Task: estimate the DFT (r2SCAN) result for Ac2BiHO in I-4m2, no. 119.
Answer: average volume per atom 24.4 Å^3/atom

Q: What does r²SCAN+rVV10 give for RbPbYO3 in P21/m?
A: The average volume per atom is 18.1 Å^3/atom.

Task: estimate the DFT (r2SCAN) result for 6H-perovskite Ba3HoRu2O9.
Answer: average volume per atom 14.5 Å^3/atom
Measurements on it find a volume of 14.50 Å³/atom (diffraction).

Task: estimate the DFT (r2SCAN) result for ScMn4P2 in P42/mnm, no. 136.
Answer: average volume per atom 13.5 Å^3/atom

Q: What does DFT (r2SCAN) give for Rb2AgPdF6 in Fm-3m, no. 225?
A: The average volume per atom is 16.3 Å^3/atom.

Q: What does DFT (r2SCAN) give for Cr16SiC4 in C2/m, no. 12?
A: The average volume per atom is 10.8 Å^3/atom.

Q: What does DFT (r2SCAN) give for GaSi23 in Pm-3n, no. 223?
A: The average volume per atom is 22.1 Å^3/atom.

Task: estimate the r²SCAN+U result for EuNiAmSbO6 in F-43m, no. 216.
Answer: average volume per atom 12.4 Å^3/atom